First-principles data

formula, symmetry, case, theory, remark, result, experiment
Zr5SSe9, P3m1, -, r²SCAN, doubtful: it includes the strain energy of another functional's geometry, formation energy from the elements -1.60 eV atom⁻¹, -
C10H7Sb3, P-1, at p = 1.5 GPa, HSE06+D3(BJ), -, calculated minimum direct band gap 0.709 eV, -
LaScAl2O6, Imm2, -0.8% biaxial strain in the (001) plane, r²SCAN, -, me* 1.64 m0, -
VRu7, Fm-3m, -, MACE-MPA-0 (machine-learned potential), -, formation energy from the elements 0.02 eV atom⁻¹, -
Hg7S5SeTe, R3m, -, r²SCAN, -, calculated density 7.524 g/cm3; average nearest-neighbor distance 2.595 Å; lattice parameter along the a axis 4.283 Å; unit-cell parameter c 73.81 Å; average Hg-site bond length (4 nearest neighbors) 2.631 Å, -
Ir2As3N, P21, -, HSE06, -, calculated VBM–CBM gap 0.91 eV, -
BaPtS3, P63/mmc, -, GW (G₀W₀@r2SCAN), -, calculated minimum direct band gap 2.007 eV, -
CsPbGeO3F, P-6m2, -, WC, -, calculated VBM–CBM gap 3.07 eV, -
UPd2Si2, I4/mmm, -, MS1, -, average DOS within approximately ±0.4 eV of the Fermi level 1.296 states/eV per atom; largest single-site spin moment (m_max) 2.081 μ_B, "ordered moment 1.9 μB (ThCr2Si2 type, for U, 8 K, elastic neutron scattering)"
V2CSb, P63/mmc, at the lattice parameters of Ti2CSb, r²SCAN, -, calculated VBM–CBM gap 0.00 eV, -
AsS, Fm-3m, -, HSE06+D3(BJ), doubtful: it includes the strain energy of another functional's geometry, formation energy from the elements 0.24 eV atom⁻¹, AsS (realgar (β)): formation enthalpy -33.6 kJ/mol (298 K)
GeC2O4, C2/c, -, mBJ, -, calculated VBM–CBM gap 3.75 eV, -
HfMn2Ga4, Immm, -, HSE06, -, average DOS within approximately ±0.2 eV of the Fermi level 0.388 states/eV per atom; spin polarisation of the electronic states near the Fermi level -36.41 %; largest single-site spin moment (m_max) 4.131 μ_B, -
chalcopyrite CuGaS2, -, -2% [110] uniaxial strain, CHGNet 0.3.0 (machine-learned potential), -, V/N 19.0 A^3/atom, unstrained CuGaS2 (I-42d): volume 18.75 Å³/atom (diffraction)
Zr2Pt2Se5Te3, Pm, -1.6% [100] uniaxial strain, rev-vdW-DF2, -, V/N 24.4 A^3/atom, -
stannite-type Cu2HgGeS4, -, "uniaxial ε_[100] = +2%, ε⊥ = 0", HSE06, -, average nearest-neighbor distance 2.315 Å; shortest bond length from Cu to its first coordination sphere 2.346 Å; largest Cu–ligand distance in the first coordination shell 2.349 Å, -